First-principles data

K2NaLaF6 in I4/m
functional: DFT (PBEsol)
volume per atom: 17.7 Å³ per atom

C<sub>8</sub>H<sub>5</sub>ClN<sub>4</sub> in No. 2, at 4.5 GPa
functional: HSE06+D3(BJ)
remark: doubtful: the cell isn't fully relaxed
volume per atom: 9.0 Å³ per atom
experiment: C8H5ClN4 (P-1) at ambient pressure: volume = 11.48 Å³/atom (187 K, diffraction)

Ga<sub>5</sub>NPAs<sub>3</sub> in No. 8, at 2 GPa
functional: DFT (r2SCAN)
volume per atom: 19.1 Å³ per atom

C8H6BrN3O2 in P-1
functional: r2SCAN+rVV10
remark: doubtful: the cell isn't fully relaxed
volume per atom: 10.5 Å³ per atom
experiment: volume = 11.27 Å³/atom (298 K, diffraction)

ordered Ta<sub>0.5</sub>Nb<sub>0.5</sub> in No. 123
functional: DFT (PBEsol)
volume per atom: 17.6 Å³ per atom

MnGa<sub>4</sub> in No. 229
functional: SevenNet-0 (machine-learned potential)
remark: not the ground state
volume per atom: 17.6 Å³ per atom

ordered NiBr<sub>0.5</sub>Cl<sub>1.5</sub> in No. 2, 43% unlike-species pairs, P-1 ordering
functional: rVV10
remark: doubtful: it relaxed to a cell whose proportions differ from the given one's by over 8%
volume per atom: 21.8 Å³ per atom

Ag<sub>2</sub>CdGeTe<sub>3</sub>Se in No. 8
functional: DFT (r2SCAN)
volume per atom: 30.7 Å³ per atom

MoPt2S6 in C2/m
functional: rev-vdW-DF2
volume per atom: 18.6 Å³ per atom

Ca<sub>2</sub>Ag<sub>2</sub>AlSn<sub>3</sub> in No. 8, at 0.5 GPa
functional: SevenNet-l3i5 (machine-learned potential)
volume per atom: 24.1 Å³ per atom

SbS<sub>3</sub> in No. 2
functional: rVV10
volume per atom: 27.2 Å³ per atom

C<sub>6</sub>H<sub>5</sub>I<sub>2</sub>N in No. 19
functional: r2SCAN+D3(BJ)
volume per atom: 14.4 Å³ per atom
experiment: volume = 14.58 Å³/atom (200 K, diffraction)